Computed values

SevenNet-0 (machine-learned potential) predicts that SiSn (Imm2) has a modulus of rigidity (Hill average) of 16.81 GPa, a Young's modulus E in the Hill approximation of 45.73 GPa, a ν$_{H}$ of 0.360, an empirically predicted hardness H$_{V}$ of 2.539 GPa, a longitudinal wave speed c$_{L}$ in a polycrystal of 4.148 km s⁻¹ and a transverse sound velocity v$_{t}$ of the polycrystalline aggregate of 1.940 km s⁻¹.

SevenNet-0 (machine-learned potential) gives AgBiNb$_{4}$O$_{12}$ (P$\bar{1}$) a modulus of rigidity (Hill average) of 17.11 GPa and a Young's modulus E in the Hill approximation of 45.40 GPa.

SevenNet-0 (machine-learned potential) predicts that Co$_{6}$MoTi (P4/mmm) has a modulus of rigidity (Hill average) of 54.06 GPa, a Young's modulus E in the Hill approximation of 148.3 GPa, a second-order elastic constant C$_{11}$ of 298.1 GPa, a second-order elastic constant C$_{12}$ of 118.0 GPa, a second-order elastic constant C$_{13}$ of 169.9 GPa and a second-order elastic constant C$_{33}$ of 228.5 GPa.

MACE-MPA-0 (machine-learned potential) predicts that fcc aluminum has a modulus of rigidity (Hill average) of 27.56 GPa, a Young's modulus E in the Hill approximation of 74.33 GPa, a second-order elastic constant C$_{11}$ of 115.0 GPa, a second-order elastic constant C$_{12}$ of 65.06 GPa, a second-order elastic constant C$_{44}$ of 29.42 GPa and a ν$_{H}$ of 0.348. In experiments on it, the shear modulus is 25 GPa (fcc, 298 K), the Young's modulus is 70.3 GPa (isotropic), the C11 is 107.3 GPa (fcc, single crystal), the C12 is 61 GPa (face-centred cubic, literature experiment), the C44 is 28.5 GPa (cubic, single crystal, 298 K) and the Poisson's ratio is 0.345 (fcc).

MACE-MPA-0 (machine-learned potential) predicts that Cd$_{3}$Hf$_{4}$O$_{12}$Sn (Im$\bar{3}$) has a modulus of rigidity (Hill average) of 79.86 GPa, a Young's modulus E in the Hill approximation of 208.0 GPa, a second-order elastic constant C$_{11}$ of 307.5 GPa, a second-order elastic constant C$_{12}$ of 109.3 GPa, a second-order elastic constant C$_{44}$ of 69.11 GPa and a ν$_{H}$ of 0.302.

GGA-PBE gives Bi$_{2}$CoMnV$_{2}$ (R3m) (using the V$_{2}$MnCoSb$_{2}$ cell parameters) a modulus of rigidity (Hill average) of 39.87 GPa, a Young's modulus E in the Hill approximation of 111.6 GPa, a second-order elastic constant C$_{11}$ of 234.4 GPa, a second-order elastic constant C$_{12}$ of 154.8 GPa and a second-order elastic constant C$_{13}$ of 165.9 GPa.

MACE-MPA-0 (machine-learned potential) predicts that AlInO$_{2}$Ti$_{4}$ (P$\bar{6}$m2) has a modulus of rigidity (Hill average) of 69.91 GPa, a Young's modulus E in the Hill approximation of 182.4 GPa, a second-order elastic constant C$_{11}$ of 218.1 GPa, a second-order elastic constant C$_{12}$ of 97.04 GPa, a second-order elastic constant C$_{13}$ of 130.6 GPa and a second-order elastic constant C$_{33}$ of 269.9 GPa.

SevenNet-l3i5 (machine-learned potential) gives O$_{6}$Sc$_{2}$Zn$_{3}$ (R3m) a modulus of rigidity (Hill average) of 50.37 GPa, a Young's modulus E in the Hill approximation of 135.1 GPa, a second-order elastic constant C$_{11}$ of 223.1 GPa, a second-order elastic constant C$_{12}$ of 132.5 GPa, a second-order elastic constant C$_{13}$ of 82.63 GPa and a second-order elastic constant C$_{33}$ of 233.7 GPa.